Computed values

DFT-LDA predicts that BiCa2O6Sb (R3) has a calculated energy band gap of 2.48 eV.
HSE06 hybrid DFT predicts that CsRbK2I4 (P2/m) has a calculated energy band gap of 4.80 eV.
r2SCAN+rVV10 gives Br4Cl2K2Ti (I4/mmm) a calculated energy band gap of 1.66 eV.
r2SCAN+D3(BJ) predicts that ordered Si0.25Ge0.75O2 (P-4) (+1.2% biaxial strain parallel to (001)) has a calculated energy band gap of 4.96 eV.
revM11 gives P2Se (P21/m) (+0.75% biaxial strain parallel to (001)) a calculated energy band gap of 4.31 eV.
GFN1-xTB (tight binding) predicts that CGe6Si (P3m1) (-0.75% biaxial strain parallel to (0001)) has a calculated energy band gap of 0.00 eV.
TASK predicts that ordered NaBr0.75I0.25 (I-42m) has a calculated energy band gap of 7.16 eV.
HSE06 hybrid DFT gives Se3Sn2 (R-3m) (lattice fixed to that of Sn2Te3) a calculated energy band gap of 0.00 eV.
HSE06 hybrid DFT gives Ag2AlBSe3Te (P1) a calculated energy band gap of 2.10 eV.
WC predicts that Si2TaZn (P4/mmm) (lattice fixed to that of TaZnAl2) has a calculated energy band gap of 0.00 eV.
r2SCAN meta-GGA gives K2HgSnSe4 (I-42m) (at 2 GPa) a calculated energy band gap of 1.91 eV. Measurements on K2HgSnSe4 (tetragonal) at ambient pressure find a band gap of 2.01 eV.
DSH predicts that wurtzite TeZn has a calculated energy band gap of 2.53 eV. In the lab, TeZn (P63mc) shows a band gap of 2.3 eV (nanostructure, micro-photoluminescence of single nanowires at room temperature).
HSE06 hybrid DFT predicts that RbHgBiBr3Cl3 (P1) has a calculated energy band gap of 3.74 eV.
HSE06 hybrid DFT predicts that COTa2 (P3m1) (lattice fixed to that of Ta2CN) has a calculated energy band gap of 0.00 eV.
HISS predicts that Cs2LiTlCl6 (Fm-3m) (+1.5% biaxial strain in the (001) plane, other dimensions held) has a calculated energy band gap of 3.39 eV.
HSE06 hybrid DFT gives AlTe (Fm-3m) (-1.5% uniaxial strain along [001]) a calculated energy band gap of 0.00 eV.